BaTe2O6 (Cmcm): theory against experiment

Static dielectric constant: calculated: r2SCANh 26.4; PBEsol 34.28; r2SCAN 26.94 | measured: 21 (ceramic, microwave frequency)
Bulk modulus: calculated: r2SCAN+rVV10 93 GPa; r2SCAN 87 GPa; r2SCAN+U 87 GPa | measured: 88 GPa (synchrotron X-ray diffraction in a diamond-anvil cell)